formula, space group, system, theory, result, experimental value
SnBeS2, R-3m, 1.5 GPa, optB88-vdW, electronic DOS in a window of about ±0.2 eV centered on the Fermi energy 0.150 states/eV per atom; average Fermi velocity 5.069 10⁵ m/s, -
Ca2PdAu3Cd2, P3m1, -, LAK, electronic DOS in a window of about ±0.2 eV centered on the Fermi energy 0.351 states/eV per atom, -
Ag2AuCu5, Amm2, -, v2-sregTM, electronic DOS in a window of about ±0.2 eV centered on the Fermi energy 0.284 states/eV per atom, -
Hg2ZnSb2, P3m1, +0.5% biaxial strain in the (0001) plane, TM, electronic DOS in a window of about ±0.2 eV centered on the Fermi energy 0.368 states/eV per atom; E_strained − E_unstrained 0.227 meV atom⁻¹; avg. in-plane stress (+ = tension) 0.426 GPa, -
TiCo2Sn, P4/mmm, "+1% biaxial strain in the (001) plane, other dimensions held", mBEEF, electronic DOS in a window of about ±0.2 eV centered on the Fermi energy 0.238 states/eV per atom; average Fermi velocity 5.046 10⁵ m/s; spin polarization P close to the Fermi level 48.82 %; largest single-site spin moment (m_max) 1.323 μB, "unstrained TiCo2Sn (Fm-3m): ordered moment = 1.03 μB (for Co, Moment per Co)"
face-centered cubic rhodium metal, -, -, N12-SX, electronic DOS in a window of about ±0.2 eV centered on the Fermi energy 0.756 states/eV per atom; average Fermi velocity 9.209 10⁵ m/s, -
zirconium dialuminide, P6222, in the ZrSi2 lattice, DFT (PBEsol), electronic DOS in a window of about ±0.2 eV centered on the Fermi energy 1.202 states/eV per atom; elastic modulus C11 54.94 GPa; elastic modulus C12 247.6 GPa; elastic modulus C13 121.9 GPa; elastic modulus C33 286.4 GPa; elastic modulus C44 -297.3 GPa, -
Ti5Mo, P6/mmm, -, DFT (PBEsol), electronic DOS in a window of about ±0.2 eV centered on the Fermi energy 1.134 states/eV per atom, -
Ti6Ge2Ta, P-62m, -, r2SCAN-L, electronic DOS in a window of about ±0.2 eV centered on the Fermi energy 0.847 states/eV per atom, -
V7Co, Im-3m, -, HISS, electronic DOS in a window of about ±0.2 eV centered on the Fermi energy 0.834 states/eV per atom, -
Nb5Te4, I4/m, -, DFT (PBEsol), electronic DOS in a window of about ±0.2 eV centered on the Fermi energy 0.585 states/eV per atom, -
C2GeSi, R3m, -3% biaxial strain in the (0001) plane, rev-vdW-DF2, electronic DOS in a window of about ±0.2 eV centered on the Fermi energy 0.210 states/eV per atom; E_strained − E_unstrained 29.01 meV atom⁻¹; avg. in-plane stress (+ = tension) -13.30 GPa, -
P, R-3m, started as R-3m, DFT-LDA, electronic DOS in a window of about ±0.2 eV centered on the Fermi energy 0.147 states/eV per atom, -
FeNi6, R-3m, -, DFT (PBEsol), electronic DOS in a window of about ±0.2 eV centered on the Fermi energy 1.411 states/eV per atom; spin polarization P close to the Fermi level -72.90 %; largest single-site spin moment (m_max) 2.434 μB, -
Nb2PtLi3, Pmm2, -, WC, electronic DOS in a window of about ±0.2 eV centered on the Fermi energy 0.604 states/eV per atom, -
A15 Ta3Sn, -, 4 GPa, r2SCAN meta-GGA, electronic DOS in a window of about ±0.2 eV centered on the Fermi energy 1.056 states/eV per atom, -